{"compound": "TbMnSi", "space_group": "P4/nmm", "method": "r2SCAN", "mean atomic volume [Å³ per atom]": 19, "lab value": "volume 19.09 Å³/atom (diffraction)"}